Calculated properties

Calculations on ordered ScSe0.5Te0.5 (P63/mmc) with PBEsol yield an elastic stiffness coefficient c33 of 127.7 GPa, an elastic stiffness coefficient c44 of 70.34 GPa, a Poisson's ratio (Voigt–Reuss–Hill average) of 0.262, a polycrystalline longitudinal sound velocity of 4.984 km s⁻¹, a polycrystalline transverse sound velocity of 2.832 km s⁻¹ and a ΘD (elastic) of 333.8 K. With HSE06, we obtain for Y3Sc2GaN6 (C2/m) a theoretical direct gap Eg,dir of 1.504 eV. Calculations on ZrGeO4 (I41/a) (at 5 GPa) with PBEsol (remark: without LO-TO splitting) yield an ω_max(Γ) of 784 cm⁻¹. As measured, ZrGeO4 (I41/a) at ambient pressure has a highest zone-centre phonon of 802 cm⁻¹ (powder, Raman spectroscopy). With PBEsol, we obtain for K4NiSb2S8 (P-1) an incompressibility of 13 GPa. With r2SCAN, we obtain for In2STe2 (Imm2) a mean atomic volume of 34.0 Å3/atom. With r2SCAN, we obtain for ZnGa2GeN4 (I-42m) ((001) in-plane biaxial strain of +3%) a mean atomic volume of 11.7 Å3/atom. With MACE-MPA-0+D3(BJ) (machine-learned potential), we obtain for Zn2SnGe2O8 (C2/m) a formation energy of -1.74 eV atom⁻¹. With HSE06, we obtain for TaMoN (P4/nmm) (remark: doubtful: it includes the strain energy of another functional's geometry) a formation energy of -0.86 eV atom⁻¹. Calculations on MgZrRuAu (P4mm) with rSCAN yield a formation energy of -0.52 eV atom⁻¹. With PBEsol, we obtain for Y3AlN (Pm-3m) a mean density of states in a window of roughly ±0.4 eV centred on EF of 0.378 states/eV per atom, a shear modulus (VRH average) of 71.65 GPa, an aggregate Young's modulus Y (VRH) of 171.9 GPa, an elastic stiffness coefficient c11 of 200.8 GPa, an elastic stiffness coefficient c12 of 42.71 GPa and an elastic stiffness coefficient c44 of 67.10 GPa. Calculations on Cr3Si-type Nb3Sb (at a pressure of 8 GPa) with PBEsol+DMFT yield a theoretical band gap of 0.00 eV. As measured, Nb3Sb (Pm-3n) at ambient pressure has a band gap of 0 eV (a metal, no gap). Calculations on ScBSe3 (R-3c) with PBEsol yield an orientationally averaged effective hole mass (harmonic average) of 0.383 m0, a shear modulus (VRH average) of 28.40 GPa, an aggregate Young's modulus Y (VRH) of 74.28 GPa, an elastic stiffness coefficient c11 of 122.4 GPa and an elastic stiffness coefficient c12 of 56.61 GPa.